trigonal Al6AsSb5 (P3m1) by r²SCAN → cell volume per atom 28.4 Å^3/atom
monoclinic AgBS2 (C2/m) by PBEsol → cell volume per atom 17.3 Å^3/atom
TaW2Mo (Immm) by HSE06 → cell volume per atom 16.2 Å^3/atom
RbK2NaBr4 (P2/m) by rev-vdW-DF2 → cell volume per atom 35.4 Å^3/atom
tetragonal AlGaZnTa (I-4m2) by HSE06 → cell volume per atom 15.6 Å^3/atom
cubic InCu4Sc (F-43m) by SevenNet-0 (machine-learned potential) → cell volume per atom 14.8 Å^3/atom
tetragonal Al2RhPtIr2 (P4mm) by LDA → cell volume per atom 13.6 Å^3/atom
brownmillerite-type In2Sr2O5, uniaxially strained by -1.6% along [100] by SG4 → cell volume per atom 15.5 Å^3/atom [experimental value: unstrained In2Sr2O5 (Ima2): volume 15.46 Å³/atom (diffraction)]
tetragonal Cu3TaTi4 (P4/mmm) by PBEsol → cell volume per atom 14.7 Å^3/atom
monoclinic Cd3MgS3Se (Pm) by PET-MAD-S 1.6 (machine-learned potential) → cell volume per atom 25.5 Å^3/atom
NaCl-type AgI by AFQMC → cell volume per atom 28.1 Å^3/atom [experimental value: AgI (P6mm): volume 34.45 Å³/atom (diffraction)]
WPd2 (Immm), +2% biaxial strain in the (001) plane by PET-MAD-S 1.6 (machine-learned potential) → cell volume per atom 15.3 Å^3/atom
tetragonal CdLi2SiSe4 (I-4), uniaxially strained by -1.6% along [100] by PET-OMat-S (machine-learned potential) → cell volume per atom 24.8 Å^3/atom
rhombohedral WTi2B6 (R-3m) by rMS-RPBEl → cell volume per atom 8.6 Å^3/atom
LuAlB2O6 (R-3) by PBEsol → cell volume per atom 9.5 Å^3/atom
monoclinic PbSi3C3Sn (Pm), biaxial ε∥ = -1%, (001) plane by r²SCAN+rVV10 → cell volume per atom 15.6 Å^3/atom